Calculated properties

Formula; Symmetry; System; measured; Method; Remark; Result
La2 Li1 Mg1 Ru2 Si4; C222; -; -; PET-OMat-S (machine-learned potential); -; bulk modulus 95 GPa
Fe3Pt4Si; I4/mmm; -; -; PET-OMat-S (machine-learned potential); -; "shear modulus (Hill average) 64.37 GPa; Young's modulus (Hill average) 171.6 GPa; elastic constant C11 222.3 GPa; elastic constant C12 167.4 GPa; elastic constant C13 125.9 GPa; elastic constant C33 256.1 GPa"
vanadium disulfide; R3m; -; -; vdW-DF-cx; doubtful: it includes the strain energy of another functional's geometry; formation energy -1.16 eV/atom
Hg1 Mg3 Se8 Zn4; P3m1; under biaxial strain of -2% in the (0001) plane; -; HSE06; -; calculated band gap 1.50 eV
Cr1 Mn3 Zr4; P4/mmm; -; -; rMS-RPBEl; -; net magnetic moment 0.44 μB/atom
Pb4 Sr1 Te5; R-3m; -; -; PBEsol; -; formation energy -0.63 eV/atom
B1 Sb2 Ti2 Zr4; Amm2; under biaxial strain of -1% in the (100) plane; -; r²SCAN; -; "longest distance from Zr to its first shell of neighbours 3.093 Å; strain normal to the (100) plane 0.861 %"
Al1 H5 Na2; P4/mmm; under biaxial strain of +3.6% in the (110) plane; -; EV93; -; mean electron effective mass 0.48 m_e
C6H10Cl4N4Pt; P-1; pressurized to 1 GPa; C6H10Cl4N4Pt (P-1) at ambient pressure: volume 12.15 Å³/atom (293 K, diffraction); r2SCAN+D3(BJ); -; volume 11.6 Å³/atom
Co4 Ti1 Zr3; Pmmm; -; -; MACE-MPA-0 (machine-learned potential); -; bulk modulus 136 GPa
lanthanum ferrite; R-3c; -; LaFeO3 (Pnma): ordered moment 4.4 μB (for Fe, 110 K, neutron powder diffraction); r²SCAN; -; "density of states within about 0.2 eV of the Fermi level 0.210 states/eV per atom; spin polarisation near the Fermi level -16.93 %; largest spin moment on one atom 4.099 μB"
La6LuGaO; F-43m; -; -; SevenNet-0 (machine-learned potential); -; formation energy -0.70 eV/atom